formula  space group  measured  functional  volume [A^3/atom]
DyVO4  I41/amd  volume = 13.42 Å³/atom (diffraction)  PBEsol+U  13.2